As measured, GaTe (C2/m) has an ionisation energy of 4.95 eV. We ran DFT (LDA) on a 2D sheet of beta-gallium monotelluride (3-layer slab) and found that its ionization energy is 5.00 eV.

We ran DFT-PBEsol on the (112̄0) facet of trigonal SrZn₂AsSb (space group P3m1, no. 156) (6.5 Å slab) and found that its ionization energy is 3.85 eV.

We ran HSE06@PBE on the (010) facet of monoclinic ordered Sn₀.₅Ge₀.₅S (space group Cm, no. 8) (7.7 Å slab) and found that its ionization energy is 4.89 eV.

We ran r2SCAN+rVV10 on the (11-20) surface of CdHg2SeTe2 (space group P3m1) (4.6 Å film) and found that its ionization energy is 5.44 eV.

When the (001) facet of monoclinic lanthanum orthotantalate (3.8 Å slab) is calculated with DFT-PBE, the ionization energy is 5.84 eV.

When CuInSe2 (I-42d) is measured, the ionisation energy is 5.65 eV (single crystal, (011) face, photoelectron spectroscopy). We ran DFT (LDA) on the (110) surface of chalcopyrite CuInSe2 (space group I-42d) (4.2 Å film) and found that its ionization energy is 5.34 eV.

We ran DFT-PBEsol on the (001) facet of baddeleyite-type hafnium(IV) oxide (5.2 Å slab) and found that its ionization energy is 7.16 eV.

In experiments on SnO2 (rutile, P42/mnm), the ionisation energy is 8.5 eV. When the (0001) facet of trigonal tin(IV) oxide (SnO₂) (space group P3₂21, no. 154) (10.6 Å slab) is calculated with DFT-PBE, the ionization energy is 7.47 eV.

We ran DFT-PBEsol on the (100) facet of orthorhombic barium metatantalate (BaTa₂O₆) (space group Pbam, no. 55) (9.1 Å slab) and found that its ionization energy is 5.86 eV.

When the (101̄0) facet of CsNiCl3-type cesium cadmium tribromide (19.8 Å slab) is calculated with DFT-PBEsol, the ionization energy is 5.75 eV.

We ran DFT-PBE on the (11-20) surface of AlGaP2 (space group P3m1) (7.8 Å film) and found that its ionization energy is 5.69 eV.

When the (100) facet of orthorhombic Li₂AgSb (space group Cmcm, no. 63) (12.1 Å slab) is calculated with PBE+D3(BJ), the ionization energy is 3.30 eV.

In experiments on GaP (F-43m), the ionisation energy is 6.01 eV. We ran DFT-PBEsol on the (11-20) surface of wurtzite GaP (space group P63mc) (7.8 Å film) and found that its ionization energy is 5.59 eV.

We ran PBE+D3(BJ) on a sheet of BiInSe3 (space group R3m) (1 layer) (remark: doubtful) and found that its ionization energy is 5.69 eV.

When the (100) facet of orthorhombic ordered Ga₀.₆Al₀.₄As₀.₂Sb₀.₈ (space group Imm2, no. 44) (8.6 Å slab) is calculated with DFT-PBEsol, the ionization energy is 4.68 eV.

When the (112̄0) facet of trigonal In₃NPAs (space group P3m1, no. 156) (7.9 Å slab) is calculated with DFT-PBEsol, the ionization energy is 5.13 eV.

We ran DFT-PBEsol on the (112̄0) facet of trigonal lanthanum yttriate (LaYO₃) (space group P3m1, no. 156) (7.6 Å slab) and found that its ionization energy is 4.23 eV.

We ran HSE06@PBE on the (112̄0) facet of rhombohedral CaPbS₂ (space group R3̄m, no. 166) (4.1 Å slab) and found that its ionization energy is 5.50 eV.

We ran HSE06@PBE on a 2D sheet of hexagonal boron nitride (BN) (space group P6̄m2, no. 187) (4-layer slab) (remark: doubtful) and found that its ionization energy is 6.67 eV.

When a neutral missing Te atom (next to 3 Bi) in a sheet of Bi₃SbSe₃Te₃ (calculated in a cell of 20 atoms) is calculated with DFT-HSE06 (remark: doubtful), the ionization energy is 5.00 eV.

When a 2D sheet of monoclinic ordered BiSbSe₁.₅Te₁.₅ (space group Pm, no. 6) (2-layer slab) is calculated with HSE06@PBE (remark: doubtful), the ionization energy is 4.79 eV.

We ran DFT-PBEsol on a (001) thin film of barium dichloride (BaCl₂) (roughly 9 angstroms thick) and found that its ionization energy is 6.85 eV.

When the (11-20) surface of Ga3AlAs4 (space group P3m1) (6.0 Å film) is calculated with WC, the ionization energy is 5.32 eV.

We ran PBE0@PBE on the (11-20) surface of CaPbTe2 (space group R-3m) (9.0 Å film) and found that its ionization energy is 5.31 eV.

When the (112̄0) facet of trigonal Zn₃S₂Se (space group P3m1, no. 156) (7.7 Å slab) is calculated with PBE+D3(BJ), the ionization energy is 5.89 eV.

We ran DFT (LDA) on a 2D sheet of scacchite (manganous chloride) (2-layer slab) (remark: not the ground state) and found that its ionization energy is 6.37 eV.

We ran DFT-PBEsol on the (11-20) surface of Mg3ZnSe4 (space group R-3m) (7.6 Å film) and found that its ionization energy is 5.15 eV.

When a 2D sheet of monoclinic ordered In₀.₂₅Ga₀.₇₅Se (space group Cm, no. 8) (2-layer slab) is calculated with rev-vdW-DF2 (remark: doubtful), the ionization energy is 5.64 eV.

When the (112̄0) facet of trigonal Li₂FCl (space group P3m1, no. 156) (10.7 Å slab) is calculated with DFT-PBE, the ionization energy is 7.31 eV.

When the (101̄0) facet of trigonal Al₆SbP₂As₃ (space group P31m, no. 157) (6.0 Å slab) is calculated with PW91, the ionization energy is 5.40 eV.

When a 2D sheet of α-gallium germanium telluride (2-layer slab) is calculated with r2SCAN+D3(BJ), the ionization energy is 4.85 eV.

When HgS (phase not stated) is measured, the ionisation energy is 5.9 eV (photoelectric threshold). When the (10-10) surface of cinnabar (HgS) (space group P3221) (4.8 Å film) is calculated with DFT-PBEsol (remark: doubtful: a label or description may not fit the structure that was computed), the ionization energy is 5.98 eV.